Calculated properties

formula; space group; case; theory; remark; result; measured
SiC; R3̄m, No. 166; -; DFT (LDA); -; computed E_g^dir 1.802 eV; SiC (3C, F-43m): smallest direct gap = 6.0 eV (298 K)
B20 CoGe; -; In_Ge defect, 1 in every 16 substituted; AM05; doubtful: the moment doesn't fit the electron count, so bands are partly filled on this k-mesh; "total spin moment m_s of the cell 0.529 Bohr magnetons; maximum local spin moment 0.047 Bohr magnetons"; -
Sr₂AlTaO₆; P4/mmm, No. 123; -; SevenNet-0 (machine-learned potential); -; mean atomic volume 12.4 A^3/atom; -
HfTiVN₃; P3m1, No. 156; neutral v_V defect, 24-site supercell, all Δμ = 0 relative to the elemental phases; DFT (LDA); doubtful: it includes the strain energy of another functional's geometry; defect formation enthalpy ΔH_f 2.34 eV; -
Ta₂TiC₃(0 0 1) slab; Immm, No. 71; film thickness 4.7 Å; DFT (PBEsol); -; surface energy σ 4.24 J/m²; -
Ni₂GaAs(1 0 0) slab; Pmn2₁, No. 31; film thickness 10.4 Å; DFT (PBE); -; surface energy σ 1.22 J/m²; -
ReMoP₂As₂; P1, No. 1; -; SCAN; -; N(E) within ~0.4 eV of E_F 0.256 states/eV per atom; -
HfO2; P42/nmc; (100) surface, 7.0 Å film; PBE0@PBE; -; ionisation energy 7.25 eV; -
α-GeSe; -; 2D sheet, 3L; DFT (LDA); -; electron affinity χ 3.83 eV; GeSe (Pnma): electron affinity = 4.27 eV (ionisation energy less the band gap)
Si₄H; -; 2D sheet, Cl-terminated in place of the outermost H; HSE06@PBE; -; electron affinity χ 4.55 eV; -
ordered Cd₀.₅Hg₀.₅S₀.₅Se₀.₅; P3m1, No. 156; -; MACE-MPA-0+D3(BJ) (machine-learned potential); -; mean atomic volume 27.4 A^3/atom; -
TaMnGe₄(1 0 0) slab; C2/m, No. 12; film thickness 4.1 Å; DFT (PBEsol); -; surface energy σ 1.26 J/m²; -
ScNbO₄; Cmc2₁, No. 36; -; DFT (LDA); doubtful; harmonic average of the effective mass of holes over crystal directions 1.534 m₀; -
TiWRu2; P4/mmm; (110) surface, 8.4 Å film; DFT (PBEsol); -; surface energy σ 2.72 J/m²; -
AlBSb₂; R3m, No. 160; neutral V_B defect, 28-atom supercell; DFT (PBEsol); doubtful; N(E) within ~0.4 eV of E_F 0.188 states/eV per atom; -
ordered Al₀.₅Ga₀.₅As; P4/mmm, No. 123; -; r²SCAN+D3(BJ); -; "N(E) within ~0.4 eV of E_F 0.409 states/eV per atom; E_mix (ref. AlAs and GaAs, both Fm3̄m) 4.049 meV/atom"; -
ordered W₀.₅Mo₀.₅N; P6₃/mmc, No. 194; neutral V_N defect, 32-site supercell, all Δμ = 0 relative to the elemental phases; SevenNet-0 (machine-learned potential); -; defect formation enthalpy ΔH_f 1.16 eV; -
wurtzite InSb; P63mc; (11-20) surface, 9.2 Å film; DFT (r2SCAN); -; ionisation energy 4.99 eV; InSb (F-43m): ionisation energy = 4.9 eV
ScV₂N₂Br(112̄0) slab; P6̄m2, No. 187; film thickness 9.4 Å; SevenNet-l3i5 (machine-learned potential); -; surface energy σ 0.21 J/m²; -
ordered CuMnAs₀.₅Sb₀.₅; P4mm, No. 99; neutral V_As defect, 24-site supercell, all Δμ = 0 relative to the elemental phases; DFT (PBEsol); -; defect formation enthalpy ΔH_f 1.03 eV; -
ordered In₀.₅Ga₀.₂₅Al₀.₂₅As₀.₇₅P₀.₂₅; Pmm2, No. 25; -; PBE+D3; -; mean atomic volume 25.3 A^3/atom; -
InGa₂P₃; I4̄m2, No. 119; Ge_Ga defect, 1 in every 10 substituted; DFT (PBEsol); -; substitution energy 1.55 eV; -
TaMoS₂Te₂; P3m1, No. 156; Bi_Te defect (next to 3 Mo), with 25% bismuth; DFT (LDA); doubtful; N(E) within ~0.4 eV of E_F 0.611 states/eV per atom; -
ordered Sn₀.₅Ge₀.₅S; -; Al_Sn defect in a sheet, with 12.5% aluminum; DFT (PBE); doubtful: the moment doesn't fit the electron count, so bands are partly filled on this k-mesh; "total spin moment m_s of the cell 0.555 Bohr magnetons; maximum local spin moment 0.039 Bohr magnetons"; -